BaAg2GeSe4 (I222), As substituting for Se, 1 in 16 by hybrid DFT (HSE06) (remark: doubtful: it includes the strain energy of another functional's geometry) → energy of substitution 1.75 eV
orthorhombic magnesium germanium nitride (Pna2_1), tantalum dopant on a germanium site, substitution level 1/8 by hybrid DFT (HSE06) → calculated widest band gap in the vicinity of the Fermi level 3.768 eV, calculated energy gap between occupied and unoccupied states 0.292 eV, total magnetization of the cell 0.999 Bohr magnetons, largest on-site spin moment 0.588 Bohr magnetons [observed: MgGeN2 (Pna21): band gap = 4.28 eV (film, optical transmittance)]
TiZrI4, neutral iodine vacancy (site 2 of 4) in a sheet, 36-atom cell, μ_i = μ_i(pure element) by DFT (r2SCAN) → formation energy 2.60 eV
TiMn2CoO6 (R3), cadmium dopant on a manganese site (site 1 of 2), substitution level 1/8 by N12 → total magnetization of the cell 13 Bohr magnetons, largest on-site spin moment 3.199 Bohr magnetons
Sn6Pt2SrBa (Amm2) by MS-PBEl → V/N 26.6 Å^3/atom
Sr4Sb3 (I-43d), neutral Sb vacancy, 28-atom cell by DFT (r2SCAN) → mean radial displacement of the defect's first coordination shell (positive outward) 0.225 Å, maximum host-atom displacement 0.290 Å
Ir4Mo11Cd (I4_1/amd), pair in the far arrangement by DFT (r2SCAN) → closest separation of the Cd atom pair 5.571 Å
Au3AgCa2Si2S8 (P2) by DFT (r2SCAN) → electron effective mass 0.31 m_0
Ni5O8 (C2/m), (1 0 0)-oriented surface, film thickness 13.5 Å by DFT (PBEsol) (remark: not the ground state) → E_vac − E_F 5.54 eV
Ni3RhSi2 (Pmc2_1) by WC (remark: doubtful: it includes the strain energy of another functional's geometry) → ΔE_f -0.68 eV/atom
In2AuTi (P4/mmm), neutral antisite indium on the gold sublattice, 32-atom cell, μ_i = μ_i(pure element) by MACE-MPA-0 (machine-learned potential) → formation energy 0.74 eV
KCu2BiCl6 (P-1), neutral Cl vacancy, 30-atom cell, from the pure elements by hybrid DFT (HSE06) (remark: doubtful: it includes the strain energy of another functional's geometry) → formation energy 2.74 eV
NbW2S5Te, neutral S vacancy (site 4 of 5) in a sheet, 27-atom cell by TASK → average DOS within approximately ±0.4 eV of the Fermi level 0.181 states/eV per atom
MgCa3S3O (Amm2) by DFT (r2SCAN) → Debye temperature from elastic wave velocities 460.6 K
Ag6AuPd (P-6m2), zinc dopant on a gold site, substitution level 1/6 by HISS → average DOS within approximately ±0.4 eV of the Fermi level 0.209 states/eV per atom
Cd2Cu2Cs2Se3S (Cm) by DFT (LDA) (remark: doubtful: the cell and its end members may not have kept one structure) → alloy formation enthalpy from the Cmme parent compounds CsCuCdSe2 and CsCuCdS2 1.469 meV/atom
AlInB2P4 (Pmm2) by optB88-vdW → calculated widest band gap in the vicinity of the Fermi level 0.519 eV, calculated energy gap between occupied and unoccupied states 0.519 eV
SnZnMnO4 (Imma), antimony dopant on a tin site, substitution level 1/4 by hybrid DFT (HSE06) (remark: doubtful: the cell's symmetry or starting geometry may have kept it from a lower structure) → average DOS within approximately ±0.4 eV of the Fermi level 0.044 states/eV per atom, total magnetization of the cell 0.000 Bohr magnetons, largest on-site spin moment 4.407 Bohr magnetons
Ga3Y10As3 (P-62m) by r²SCAN-L → average DOS within approximately ±0.4 eV of the Fermi level 0.671 states/eV per atom
TiZr3Hf3N7 (I4mm), phosphorus dopant on a nitrogen site (site 5 of 7), 14.3% P doping by DFT (r2SCAN) → average DOS within approximately ±0.4 eV of the Fermi level 0.343 states/eV per atom
Al2InNiIr2Ti3 (Amm2) by rMS-RPBEl → average DOS within approximately ±0.4 eV of the Fermi level 0.389 states/eV per atom
VY2O5 (C2/c) by hybrid DFT (HSE06) → calculated widest band gap in the vicinity of the Fermi level 2.775 eV, calculated energy gap between occupied and unoccupied states 2.775 eV, largest on-site spin moment 0.769 Bohr magnetons
CdTa11S24 (P-62m) by HISS → average DOS within approximately ±0.4 eV of the Fermi level 0.375 states/eV per atom
Na5H4F (C2/m) by PET-MAD-S 1.6 (machine-learned potential) → lowest ω_opt(Γ) (< 0 if imaginary) 123.2 1/cm